Calculated properties

- Hg1 Mg2 Se8 Zn5 (space group P3m1): GW (G0W0 from PBEsol) calculated smallest valence-to-conduction band gap at the same k-point 1.326 eV
- Cu2 Ge1 Se3 Te1 Zn1 (space group Cm): HSE calculated smallest valence-to-conduction band gap at the same k-point 0.706 eV, orientationally averaged effective hole mass (harmonic average) 0.229 mₑ
- As1 Nb1 O4 (space group I4₁/a): r2SCAN+rVV10 calculated smallest valence-to-conduction band gap at the same k-point 2.271 eV
- S5 Se1 Sr4 (space group Cm): AM05 calculated smallest valence-to-conduction band gap at the same k-point 1.810 eV
- As6 In7 P1 (space group R3m): HISS calculated smallest valence-to-conduction band gap at the same k-point 0.924 eV, orientationally averaged effective hole mass (harmonic average) 0.121 mₑ
- Be1 Br5 Cs1 Mg1 (space group P1), in the CsMgBeCl₅ lattice: TASK calculated smallest valence-to-conduction band gap at the same k-point 7.339 eV
- Ag2 Ba1 Te2 (space group I4/mmm): LDA calculated smallest valence-to-conduction band gap at the same k-point 0.469 eV
- Pb4ZnS5 (space group I4): r²SCAN calculated smallest valence-to-conduction band gap at the same k-point 1.557 eV
- Ge1 O8 Si2 Ti1 (space group Immm), biaxial ε∥ = -1.6%, (001) plane: r²SCAN calculated smallest valence-to-conduction band gap at the same k-point 2.176 eV
- chalcopyrite AgInS₂, -4.5% (001) biaxial strain, out-of-plane dimension fixed: B3PW91 calculated smallest valence-to-conduction band gap at the same k-point 1.892 eV; vs expt.: unstrained AgInS2 (chalcopyrite, I-42d): band gap 1.9 eV (direct, at unspecified low temperature, electroreflectance)
- Ge1 Se4 Sn3 (space group Pm), -0.75% strain applied along the [010] axis: HSE calculated smallest valence-to-conduction band gap at the same k-point 1.471 eV
- LuGa4AlP6 (space group P3m1): HISS calculated smallest valence-to-conduction band gap at the same k-point 2.771 eV, orientationally averaged effective hole mass (harmonic average) 0.347 mₑ
- As1 Co1 S1 (space group Pmn2₁): HSE calculated smallest valence-to-conduction band gap at the same k-point 1.875 eV
- Rb2N3I (space group P4/mbm): revM06 calculated smallest valence-to-conduction band gap at the same k-point 6.656 eV
- HgGa4As4Se (space group R3m): HSE calculated smallest valence-to-conduction band gap at the same k-point 0.896 eV
- As2 Ba1 P1 (space group C2/m): ωB97X calculated smallest valence-to-conduction band gap at the same k-point 5.697 eV
- S1 Se1 Zn2 (space group P3m1): RS-DDH calculated smallest valence-to-conduction band gap at the same k-point 2.689 eV
- Cl1 I1 Li2 (space group I4̄2d): GGA-PBEsol calculated smallest valence-to-conduction band gap at the same k-point 4.387 eV
- Sr2CdBi2 (space group Cmc21): r2SCAN0 calculated smallest valence-to-conduction band gap at the same k-point 1.260 eV
- Ag2 Au1 Cl6 Na3 (space group C2/m): HSE calculated smallest valence-to-conduction band gap at the same k-point 4.573 eV
- Mg1 O2 Zn1 (space group C2/m): AM05+U calculated smallest valence-to-conduction band gap at the same k-point 3.157 eV; vs expt.: Mg1 O2 Zn1 (alloy, P63mc): band gap 4.5 eV (film)
- Ge3 N8 Zr3 (space group R3̄m): HSE calculated smallest valence-to-conduction band gap at the same k-point 2.663 eV
- CuHg2InSe4 (space group I-4), -0.5% biaxial strain in the (001) plane: HISS calculated smallest valence-to-conduction band gap at the same k-point 0.729 eV, energy difference ΔE with respect to the unstrained lattice 0.307 meV/atom, mean biaxial stress (tension positive) -0.334 GPa
- InAl3P2As2 (space group R3m), at 2 GPa: HSE calculated smallest valence-to-conduction band gap at the same k-point 2.636 eV
- stannite Cu₂ZnGeSe₄ (space group I4̄2m), sheared by +1.8% between the [001] and [100] axes: CAM-B3LYP calculated smallest valence-to-conduction band gap at the same k-point 3.374 eV, energy difference ΔE with respect to the unstrained lattice 1.010 meV/atom, shear stress 0.804 GPa; vs expt.: unstrained Cu2ZnGeSe4 (I-4): band gap 1.38 eV (powder, diffuse reflectance)
- F6 Mg1 Zn2 (space group P3̄1m), 4 GPa: WC calculated smallest valence-to-conduction band gap at the same k-point 4.934 eV
- F2 O2 W1 (space group Cmcm): SCAN+rVV10 calculated smallest valence-to-conduction band gap at the same k-point 4.326 eV
- H2 N1 Na1 (space group Cm): HSE calculated smallest valence-to-conduction band gap at the same k-point 3.486 eV
- Ca2 I1 N1 (space group P6₃/mmc): HSE calculated smallest valence-to-conduction band gap at the same k-point 3.463 eV
- Cd1 F2 Se2 Sr2 (space group P4̄m2): HSE calculated smallest valence-to-conduction band gap at the same k-point 2.947 eV
- Cd1 K2 O4 Pb1 (space group I4̄2m): CAM-B3LYP+SOC calculated smallest valence-to-conduction band gap at the same k-point 5.271 eV
- Ba1 P1 Rb1 (space group F4̄3m): SCAN0 calculated smallest valence-to-conduction band gap at the same k-point 2.604 eV